Q: What does HSE12 give for hexagonal AuCuFe2O4 (P-6m2) (+2.4% biaxial strain in the (0001) plane)?
A: The largest single-site spin moment (m_max) is 4.269 μ_B.

Task: estimate the DSH result for C4H12Br4FeP (F-43m) (+1% biaxial strain in the (001) plane).
Answer: largest single-site spin moment (m_max) 4.361 μ_B

Task: estimate the DFT (LDA) result for orthorhombic Cs2CuMnI5Cl (Fmm2) (spins up-up-down).
Answer: largest single-site spin moment (m_max) 3.755 μ_B and energy relative to the solution from a ferromagnetic initial guess 3.010 meV per Mn atom

Task: estimate the N12-SX result for cubic CsNaMnH6 (F-43m).
Answer: largest single-site spin moment (m_max) 2.921 μ_B

Task: estimate the DFT (r2SCAN) result for monoclinic strontium yttrium ruthenate (C2/m).
Answer: largest single-site spin moment (m_max) 2.092 μ_B and optical transition energy (median) 6.741 eV
As measured, Sr2YRuO6 (P21/c) has an ordered moment of 1.96 μB (powder, for Ru, neutron diffraction).

Task: estimate the DFT (PBEsol) result for rhombohedral Ni2CoGaO6 (R3) (+1% biaxial strain in the (0001) plane).
Answer: largest single-site spin moment (m_max) 1.095 μ_B, E(ε) − E(0) 2.020 meV atom⁻¹ and mean in-plane stress (negative in compression) 3.849 GPa

Q: What does DFT (PBEsol) give for NpNi2 (R-3m) (+1.5% uniaxial strain along [0001], other dimensions held) (remark: doubtful: the result may have an error that comes from the set-up or the analysis)?
A: The largest single-site spin moment (m_max) is 3.012 μ_B.

Task: estimate the vdW-DF-cx result for monoclinic H4FeO2Cl2 (C2/m) (+3% uniaxial strain along [001], other dimensions held).
Answer: largest single-site spin moment (m_max) 3.533 μ_B and uniaxial stress σ (positive in tension) 1.436 GPa

Q: What does WC give for tetragonal Cs2FeBrF6 (I4/mmm) (spins ferromagnetic)?
A: The largest single-site spin moment (m_max) is 3.910 μ_B.

Task: estimate the hybrid DFT (HSE06) result for SrCrO2 (P4/mmm) (-1% biaxial strain in the (100) plane).
Answer: largest single-site spin moment (m_max) 3.426 μ_B, E(ε) − E(0) 2.348 meV atom⁻¹ and mean in-plane stress (negative in compression) -2.603 GPa

Q: What does HSE12s give for monoclinic MnVSe3 (P2_1/m) (+2.25% biaxial strain in the (001) plane)?
A: The largest single-site spin moment (m_max) is 4.271 μ_B.

Q: What does DFT (r2SCAN) give for tetragonal Rb3MnO4 (I-42m) (at 1 GPa)?
A: The largest single-site spin moment (m_max) is 1.694 μ_B.

Q: What does HSEsol give for KTmO2 (R-3m)?
A: The largest single-site spin moment (m_max) is 1.943 μ_B.

Task: estimate the DFT (PBEsol) result for monoclinic Cr3AgSe8 (C2/m) (remark: doubtful).
Answer: largest single-site spin moment (m_max) 2.757 μ_B

Task: estimate the HSE12s result for AgCrP2S6 (P2/c) (-1.2% uniaxial strain along [001]) (remark: not the ground state).
Answer: largest single-site spin moment (m_max) 3.112 μ_B

Task: estimate the PBEsol+SOC result for cubic Cs2LiFeCl6 (Fm-3m) (remark: not the ground state).
Answer: largest single-site spin moment (m_max) 3.854 μ_B and maximum absolute m_orb over all atomic sites 0.036 μ_B

Q: What does optB86b-vdW give for Ba2MnO3 (P-3m1) (at 4 GPa)?
A: The largest single-site spin moment (m_max) is 4.426 μ_B.

Task: estimate the DFT (r2SCAN) result for CuFeBr2I2 (P1) (+1% biaxial strain in the (010) plane).
Answer: largest single-site spin moment (m_max) 3.729 μ_B, E(ε) − E(0) 0.444 meV atom⁻¹ and mean in-plane stress (negative in compression) 0.204 GPa

Task: estimate the hybrid DFT (HSE06) result for trigonal BaMn2F6 (P-31m) (spins up-up-down).
Answer: largest single-site spin moment (m_max) 4.641 μ_B and energy relative to the solution from a ferromagnetic initial guess -0.070 meV per Mn atom

Q: What does LAK give for trigonal Mn2Ga2S5 (P-3m1) (spins ferromagnetic)?
A: The largest single-site spin moment (m_max) is 4.461 μ_B.

Task: estimate the DFT (r2SCAN) result for monoclinic copper molybdate (P2/c).
Answer: largest single-site spin moment (m_max) 0.684 μ_B

Q: What does PBEsol+U give for wolframite-type nickel molybdate (at 20 GPa)?
A: The largest single-site spin moment (m_max) is 1.674 μ_B.
Measurements on NiMoO4 (C2/m) at ambient pressure find an ordered moment of 1.45 μB (for Ni, 1.5 K, neutron powder diffraction).

Q: What does DFT (PBEsol) give for trigonal SrRuFeO6 (P-31c) (-3% biaxial strain in the (0001) plane) (remark: doubtful)?
A: The largest single-site spin moment (m_max) is 1.730 μ_B and the mean in-plane stress (negative in compression) is -7.789 GPa.

Task: estimate the LAK result for KNiGaF6 (P312).
Answer: largest single-site spin moment (m_max) 1.775 μ_B

Q: What does PBEsol+SOC give for rhombohedral Na2CdMnCl6 (R3)?
A: The largest single-site spin moment (m_max) is 4.398 μ_B and the maximum absolute m_orb over all atomic sites is 0.003 μ_B.

Q: What does optPBE-vdW give for monoclinic Ca2CrSbO6 (C2/m) (spins parallel)?
A: The largest single-site spin moment (m_max) is 2.738 μ_B.
As measured, Ca2CrSbO6 (P21/c) has an ordered moment of 2.564 μB (for Cr, 2 K, neutron powder diffraction).

Q: What does hybrid DFT (HSE06) give for monoclinic CrWN2 (Cm) (-2.25% biaxial strain in the (001) plane)?
A: The largest single-site spin moment (m_max) is 3.090 μ_B.

Task: estimate the hybrid DFT (HSE06) result for trigonal Ba3FeTa2O9 (P-3m1) (+3% biaxial strain in the (0001) plane, other dimensions held).
Answer: largest single-site spin moment (m_max) 3.712 μ_B

Q: What does hybrid DFT (HSE06) give for W2CrTe4Se2 (P3m1) (spins alternating (10-10) planes)?
A: The largest single-site spin moment (m_max) is 2.961 μ_B.

Q: What does rVV10 give for monoclinic C10H24N2NiO6 (C2) (at 2 GPa)?
A: The largest single-site spin moment (m_max) is 1.593 μ_B.

Task: estimate the DFT (r2SCAN) result for rhombohedral LiOsAs2O6 (R3).
Answer: largest single-site spin moment (m_max) 2.084 μ_B

Q: What does rev-vdW-DF2 give for monoclinic CoFCl (P2_1/m) (spins parallel)?
A: The largest single-site spin moment (m_max) is 2.531 μ_B.